Calculated properties

RuO4 (C2/c) | r2SCAN+D3(BJ) (remark: doubtful) | direction-averaged hole mass mh (harmonic mean) 4.440 m_e
InAl7N2As6 (Pmm2) | LDA (remark: doubtful: it includes the strain energy of another functional's geometry) | enthalpy of formation -0.48 eV/atom
Pd4In3 (I4/mmm) | GGA-PBEsol | density of states within about 0.2 eV of the Fermi energy 0.412 states/eV per atom
Zn2LiGaSe4 (Amm2) | r²SCAN | theoretical Eg 0.61 eV
RbTiPO5 (Pna21), at 5 GPa | HSE | theoretical Eg 4.92 eV; vs lab value: RbTiPO5 (Pna21) at ambient pressure: optical gap = 3.22 eV (along c, polarized transmission)
GaAlBP3 (Imm2) | MACE-MPA-0 (machine-learned potential) | shear modulus (VRH average) 42.49 GPa | Hill Young's modulus EH 109.7 GPa | Poisson's ratio (Hill) 0.291 | empirical Vickers hardness estimate 6.415 GPa | vL (polycrystal) 6.741 km/s | transverse elastic wave velocity in the polycrystal 3.660 km/s
W2MoCo3 (Pmm2), at 6 GPa | WC | theoretical Eg 0.00 eV
HfSn2ZrSe8 (P3m1) | r2SCAN+rVV10 | average volume per atom 25.9 Å³ per atom
Sc2Al3SiGe (P-1), +1.5% biaxial strain in the (001) plane | r²SCAN | longest Ge bond length in the first coordination shell 2.943 Å | (001) out-of-plane strain -0.698 %
CuCoRhF6 (P312), 120° magnetic spiral | HSE (remark: doubtful: differences from other cells or methods may come from unequal k-meshes, smearings or other settings) | theoretical Eg 1.55 eV
NiIrPt (Imma), at 4.5 GPa | LDA | density of states within about 0.2 eV of the Fermi energy 1.523 states/eV per atom
Cu2In2Te3S (C2), ε = +2.4% along [001], all other strain components zero | GW (G0W0@HSE06) | theoretical Eg 0.90 eV
C11H17NSe3 (P1) | r2SCAN+D4 (remark: doubtful: the cell isn't fully relaxed) | enthalpy of formation -0.06 eV/atom
HfZrSTeSe2 (Pm), -2.25% (100) biaxial strain | rev-vdW-DF2 | density of states within about 0.2 eV of the Fermi energy 0.198 states/eV per atom | strain energy per atom 9.863 meV atom⁻¹ | mean in-plane stress (negative in compression) -2.597 GPa
Ti2Ni4InGa (P4/mmm) | PET-OMat-S (machine-learned potential) | enthalpy of formation -0.30 eV/atom
Ge2S3H2 (R-3), at 6 GPa | HSE06+D3 | theoretical minimum direct band gap 3.227 eV
ScF3 (P63/mmc), at the lattice parameters of YF3 | WC | direction-averaged hole mass mh (harmonic mean) 2.696 m_e
LiBGeO4 (I-4) | GGA-PBEsol | lowest zone-center optical phonon frequency (negative if imaginary) 230.9 cm⁻¹ | average high-frequency dielectric constant 3.051 | zero-frequency electronic refractive index (directional average) 1.747 | refractive index difference ne − no 0.014; vs lab value: refractive index = 1.6914 (at 589 nm, greatest principal value)
BiInF6 (P-3) | HSE (remark: doubtful: it relaxed to a cell whose proportions differ from the given one's by over 8%) | theoretical Eg 4.27 eV
Cs2SeI6 (Fm-3m) | optB88-vdW (remark: without LO-TO splitting) | ω_max(Γ) 173 cm⁻¹
B4P3As (Amm2) | r²SCAN | average volume per atom 12.1 Å³ per atom
MoSe2 (C2/m), +1.5% (100) biaxial strain | r2SCAN+rVV10 | longest Mo bond length in the first coordination shell 2.834 Å | (100) out-of-plane strain -2.372 %
Eu3SnZnTe5 (R3m), +3% biaxial strain in the (0001) plane, other dimensions held | MACE-MPA-0 (machine-learned potential) | strain energy per atom 14.29 meV atom⁻¹ | mean in-plane stress (negative in compression) 2.234 GPa
rock-salt YSe (Fm-3m) | SOGGA11 | density of states within about 0.2 eV of the Fermi energy 0.493 states/eV per atom | Fermi velocity averaged over the Fermi surface 8.602 10⁵ m/s